Simulation summary

Heusler TiPd2Al (Fm-3m), (110) surface, 10.9 Å film | r²SCAN+SOC | calculated electronic band gap 0.00 eV
WO3 (Pm-3m) | HSEsol | calculated electronic band gap 1.58 eV; vs observed: WO3 (P21/c): band gap 2.8 eV (n-type)
intermetallic TiNiAl2 (P3m1, no. 156), (11-20) surface plane, d_slab = 8.4 Å | HISS | calculated electronic band gap 0.00 eV
intermetallic MnFe4Co (P3m1, no. 156) | GGA-PBEsol | calculated electronic band gap 0.00 eV
titanium zinc oxide (Ti3Zn2O) (P4_132, no. 213), (001) surface plane, d_slab = 10.1 Å | HISS | calculated electronic band gap 0.00 eV
Sr2Te5Se (Cmm2, no. 35) | GGA-PBEsol | calculated electronic band gap 0.31 eV
tetragonal YOCl, (100) surface plane, d_slab = 5.8 Å | HSE06@PBE | calculated electronic band gap 5.37 eV
Ti2Hf3S2Se8 (C2/m, no. 12), two-dimensional structure, 1-layer | HSE06+D3(BJ) | calculated electronic band gap 0.82 eV
intermetallic NbWMo2 (F-43m, no. 216), (110) surface plane, d_slab = 6.7 Å | r²SCAN+SOC | calculated electronic band gap 0.00 eV
Al3PAs2 (Cmc21), (010) surface, 10.3 Å film | HSE06 | calculated electronic band gap 2.31 eV
In10N2AsP5Sb2 (Pm) | GGA-PBEsol | calculated electronic band gap 0.00 eV
MoOCl4 (I4, no. 79) | HSE06 | calculated electronic band gap 2.18 eV
scandium carbide (Sc2C) (R-3m, no. 166), (10-11) surface plane, d_slab = 14.1 Å | r²SCAN | calculated electronic band gap 0.00 eV
Tl2RuCl2Br4 (C2/m), (110) surface, 22.6 Å film | r²SCAN (remark: doubtful: the gap is so narrow that the bands may be crossed or inverted) | calculated electronic band gap 0.10 eV
SiBiTe3 (P-31m, no. 162), two-dimensional structure, 2L | HSEsol | calculated electronic band gap 1.58 eV; vs observed: bulk SiBiTe3 (R-3): band gap 0.25 eV (infrared absorption edge)
BiLaO2Te (I4mm, no. 107), (100) surface plane, d_slab = 6.1 Å | HSE03 | calculated electronic band gap 0.56 eV